Calculated properties

fcc gold was studied in DFT-PBE, where its calculated density equals 18.23 g/cm³ and its lattice parameter a equals 4.155 Å. Experiment gives it a density of 19.3 g/cm³ (native gold) and a = 4.079 Å (fcc, 298 K, X-ray diffraction).
ZrSi3O8 in C2/m, No. 12 was studied in PET-OMat-S (machine-learned potential), where its cell volume per atom equals 9.2 Å^3/atom.
Within DFT-PBEsol, AlBiS3 in R3c, No. 161 (P = 1.5 GPa) (remark: without LO-TO splitting) is found to have a maximum zone-center phonon frequency (no LO-TO splitting) of 357 1/cm.
Within hybrid DFT (HSE06), CaV2O6 (calcium metavanadate) in C2/m, No. 12 is found to have a calculated electronic band gap of 4.48 eV.
AlMn3C in Pm-3m, No. 221 (in the ferromagnetic phase) was studied in WC, where its magnetization M equals 0.82 μ_B/atom. Experiment gives AlMn3C (Pm-3m) a saturation moment per atom of 0.756 μB.
Within HSE06@PBE, KSb2 in C2/m is found to have a calculated electronic band gap of 0.68 eV.
Within SCAN, BiTlCs2Cl6 in Fm-3m, No. 225 is found to have a calculated smallest direct gap of 2.111 eV.
Within PET-MAD-S 1.6+D3(BJ) (machine-learned potential), InScAl2N4 in I-4m2, No. 119 is found to have a cell volume per atom of 10.1 Å^3/atom.
Within MACE-MPA-0 (machine-learned potential), Cd2RbKO3 in R-3m, No. 166 is found to have a cell volume per atom of 30.3 Å^3/atom.
An atomically thin sheet of GeSe (germanium selenide) was studied in HSEsol, where its VBM depth below vacuum equals 5.22 eV.
Within DFT (r2SCAN), L12 SnMg3 is found to have a calculated density of 3.619 g/cm³, a mean NN distance of 3.144 Å, a lattice parameter a of 4.447 Å and a mean Sn-site bond distance (CN = 12) of 3.144 Å. In the lab, SnMg3 (Pm-3m) shows a = 4.53 Å (nanostructure, aberration-corrected STEM).
Within DFT (r2SCAN), NiMnPd2O4 in C2/m, No. 12 (remark: doubtful: it includes the strain energy of another functional's geometry) is found to have a ΔEf of -1.22 eV/atom.
Within MACE-MPA-0 (machine-learned potential), Cd2MgPb in P63/mmc (remark: doubtful: it relaxed to a cell whose proportions differ from the given one's by over 8%) is found to have a cell volume per atom of 28.1 Å^3/atom.
Within vdW-DF2, Mo4S5Se3 in Cm (-1.2% biaxial strain in the (100) plane) is found to have a harmonic mean of the directional hole effective masses of 1.035 m_0, an E_strained − E_unstrained of 3.946 meV/atom and an average in-plane stress (tensile positive) of -2.437 GPa.
Mo2TaB6 in P6/mmm, No. 191 was studied in MACE-MPA-0 (machine-learned potential), where its ΔEf equals -0.40 eV/atom.
Within MACE-MPA-0 (machine-learned potential), tetragonal SRO in I4/mcm, No. 140 is found to have a lowest Γ-point phonon frequency excluding acoustic modes (imaginary reported as negative) of -66.77 1/cm.
3R-MoS2 in R3m was studied in HSE06@PBE, where its calculated electronic band gap equals 1.24 eV.
VTaN2 in P-6m2, No. 187 (P = 12 GPa) was studied in SCAN, where its cell volume per atom equals 9.4 Å^3/atom.
VMoSe3Te in P3m1 was studied in rev-vdW-DF2 (remark: doubtful), where its density of electronic states g(E) within roughly 0.2 eV on either side of the Fermi level equals 0.256 states/eV per atom and its spin polarisation of the electronic states near the Fermi level equals -27.22 %.
CaTmMn2O6 in Pmc21 was studied in PBE+U (remark: 4f levels left out), where its calculated gap between occupied and unoccupied bands at the sampled k-points (may overestimate the band gap, reported as 0 below 0.1 eV) equals 0.00 eV.
Within PBE+U, CrKGeO4 in P2_13, No. 198 is found to have a lattice parameter a of 8.087 Å.
α-gallium nitride was studied in HSEsol, where its calculated electronic band gap equals 2.93 eV. In experiments on GaN (P63mc), the band gap is 3.4 eV (bulk).
Within revTPSS, AgLi3H8N4 in I-4 (remark: doubtful) is found to have a harmonic mean of the directional hole effective masses of 2.529 m_0.
Within DFT (r2SCAN), HgCd4Se2Te3 in Imm2, No. 44 (-0.5% (100) biaxial strain) is found to have a cell volume per atom of 32.5 Å^3/atom.